Compound	Symmetry	Theory	V/N [Å³/atom]	measured
Gd2MgO4	Cmce	r2SCAN	13.3	-
Sc3ZrN4	P63/mmc	r2SCAN	11.5	-
K2ZnO(O2)	Cmc21	r2SCAN	17.6	-
TiSi2N4	I-42d	r2SCAN	10.5	-
Na9ZnMn2O3F9	R3m	r2SCAN+U	12.4	-
BeB2O4	I-42d	r2SCAN	6.5	-
AuNbSe4	C2/m	r2SCAN+rVV10	23.1	-
lithium rhenate(VII) (LiReO4)	P42/mnm	r2SCAN	25.9	LiReO4 (P-1): volume = 14.47 Å³/atom (diffraction)
LaRuF7	P21/c	r2SCAN+rVV10	13.2	-
Y2FeS4	Cmc21	r2SCAN+rVV10	20.6	-
SrNbWO6	Pnma	r2SCAN	13.3	-
C14 zirconium dialuminide	P63/mmc	r2SCAN	17.6	-